Calculated properties

1. WTeS (space group C2/m): PET-OMat-S+D3(BJ) (machine-learned potential) mean atomic volume 21.3 Å³ per atom
2. Al2O3 (space group R3m), neutral O vacancy (site 3 of 3), 35-atom cell: HSE06@PBE computed largest spacing between adjacent energy levels near the Fermi level 4.490 eV, computed occupied-unoccupied gap 4.490 eV [measured: undoped Al2O3 (R-3c): band gap = 9.0 eV]
3. tetragonal B1 W2 (space group I4/mcm, no. 140): DFT (r2SCAN) ΔE_f -0.27 eV per atom [measured: formation enthalpy = -87 kJ/mol, or -0.301 eV/atom (single crystal)]
4. L12 AuAg3 (space group Pm-3m, no. 221), (111) facet, t_film = 4.7 Å: DFT (PBEsol) surface energy γ 1.00 J m⁻²
5. orthorhombic O2 Ti1 (space group Pnma, no. 62), (010) facet, t_film = 9.2 Å: DFT (LDA) computed direct gap E_g,dir 3.156 eV [measured: bulk O2 Ti1 (anatase, I41/amd): smallest direct gap = 3.5 eV]
6. cubic Au (space group Fm-3m, no. 225), substitutional Ag atom, 1-in-27 replacement: DFT (PBE) (remark: doubtful) N(E) within ~0.4 eV of E_F 0.278 states/eV per atom
7. rock-salt LaSb, neutral La-site vacancy, supercell of 32 atoms, under antimony-rich conditions: MACE-MPA-0 (machine-learned potential) defect formation energy 2.57 eV
8. orthorhombic Cd1 Cl2 Hg1 P2 Zn2 (space group Pmm2, no. 25): DFT (PBEsol) a-axis lattice constant 4.080 angstrom, b lattice parameter 8.686 angstrom, length of lattice vector c 5.474 angstrom, mass density 4.935 g/cm³, average nearest-neighbor distance 2.395 angstrom, average bond length from Cl to its 2 closest atoms 2.556 angstrom
9. tetragonal Ca1 Ge1 N2 (space group I-42d, no. 122), (110) facet, t_film = 7.7 Å: r²SCAN+D3(BJ) CBM depth below vacuum 2.33 eV
10. beta-PbO: HSEsol computed E_g 2.88 eV [measured: band gap = 2.8 eV (massicot (β), approximate value)]
11. orthorhombic Al2 Co1 Ni2 Ti1 (space group Amm2, no. 38): DFT (r2SCAN) ΔE_f -0.44 eV per atom
12. rock-salt LiI, (110) facet, t_film = 6.4 Å: PBEsol+D3(BJ) CBM depth below vacuum 2.17 eV [measured: LiI (Fm-3m): electron affinity = 1.4 eV]
13. 6H-CdI2 (space group P-3m1): PET-MAD-S 1.6+D3(BJ) (machine-learned potential) mean atomic volume 35.5 Å³ per atom [measured: CdI2 (P3m1): volume = 35.47 Å³/atom (diffraction)]
14. MgZnO2 (space group I41/amd), neutral Mg vacancy, 32-atom cell: DFT (r2SCAN) mean radial displacement of the defect's first coordination shell (positive outward) 0.143 angstrom, displacement d_max of the most displaced host atom 0.213 angstrom
15. monoclinic Al1 O4 Ta1 (space group C2/m, no. 12), (110) facet, t_film = 3.6 Å: DFT (LDA) (remark: doubtful: it includes the strain energy of another functional's geometry) surface energy γ 1.13 J m⁻²
16. cubic Al4 As3 P1 (space group P-43m, no. 215): PBEsol+D3(BJ) computed E_g 1.18 eV
17. trigonal Mo2 S1 Te3 (space group P3m1, no. 156), Sb incorporated on the S sublattice, 1-in-4 replacement: PET-MAD-S 1.6 (machine-learned potential) (remark: doubtful: it includes the strain energy of another functional's geometry) substitution energy 1.40 eV
18. trigonal In3 Ni1 Pd1 (space group P3m1, no. 156), (11-20) facet, t_film = 6.7 Å: revPBE computed E_g 0.00 eV
19. orthorhombic Mn1 Ni2 P2 Sc1 (space group Pmc2_1, no. 26), (010) facet, t_film = 6.9 Å: DFT (r2SCAN) work function Φ 3.04 eV
20. Pt2Ni2SiGe3 (space group Pm): r²SCAN+rVV10 N(E) within ~0.4 eV of E_F 0.319 states/eV per atom
21. hexagonal graphite (C), 2D slab, 3 ML: rev-vdW-DF2 average nearest-neighbor distance 1.423 angstrom, thickness t measured between outermost atomic centres 6.659 angstrom, mean interlayer d-spacing 3.329 angstrom
22. β-Ag2Te, (010) facet, t_film = 6.8 Å: vdW-DF-cx (remark: doubtful: it includes the strain energy of another functional's geometry) surface energy γ 0.48 J m⁻²
23. tetragonal K2 O7 Zn6 (space group P4_2/mnm, no. 136): MACE-MPA-0 (machine-learned potential) mean atomic volume 13.8 Å³ per atom [measured: K2 O7 Zn6 (P42nm): volume = 13.20 Å³/atom (diffraction)]
24. InSb (space group P3m1), Ge substituting for In, 1 in 18: DFT (PBE) (remark: doubtful: the run may have ended in a false, metastable or unconverged electronic or spin state) total spin moment m_s of the cell 0.063 Bohr magnetons, maximum local spin moment 0.006 Bohr magnetons
25. Sn2Si3Ge11 (space group Pm): GFN1-xTB (tight binding) mean atomic volume 24.8 Å³ per atom
26. trigonal C1 O1 Zr6 (space group P312, no. 149): DFT (PBE) (remark: doubtful: it includes the strain energy of another functional's geometry) ΔH_mix relative to Zr3O (P6322) and Zr3C (P6322) -28.55 meV per atom
27. orthorhombic Hf1 O6 Pb2 Ti1 (space group Pmm2, no. 25), neutral O-site vacancy (next to 1 Hf and 1 Ti), 40-site supercell, all Δμ = 0 relative to the elemental phases: DFT (r2SCAN) defect formation energy 5.43 eV
28. NaLuO2 (space group I41/amd), (001) surface, 7.5 Å film: DFT (PBE) average nearest-neighbor distance 2.199 angstrom, film thickness (nucleus to nucleus) 5.686 angstrom, separation of the closest pair of atoms 2.091 angstrom
29. monoclinic O2 Si1 (space group C2, no. 5): HSE06@PBE computed largest spacing between adjacent energy levels near the Fermi level 7.463 eV, computed occupied-unoccupied gap 7.463 eV [measured: O2 Si1 (phase not stated): band gap = 9.0 eV (indirect)]
30. orthorhombic C1 Hf2 Mo2 N1 (space group Cmmm, no. 65), (100) facet, t_film = 7.0 Å: DFT (PBEsol) average nearest-neighbor distance 2.107 angstrom, film thickness (nucleus to nucleus) 5.954 angstrom, separation of the closest pair of atoms 1.985 angstrom
31. orthorhombic Ir1 Ni1 Si2 Ti2 (space group Pmn2_1, no. 31): MACE-MPA-0 (machine-learned potential) (remark: without LO-TO splitting) ω_max(Γ) 401 cm^-1
32. trigonal Hf1 S2 Se2 Zr1 (space group P3m1, no. 156), N incorporated on the S sublattice (next to 3 Hf), doped at 1 in 8, biaxially strained by +1% in the (0001) plane: PBE+D3(BJ) a-axis lattice constant 3.709 angstrom, length of lattice vector c 11.58 angstrom, mean dopant-site bond length (CN = 3) 2.069 angstrom, atomic volume change ΔΩ/Ω_0 -1.507 %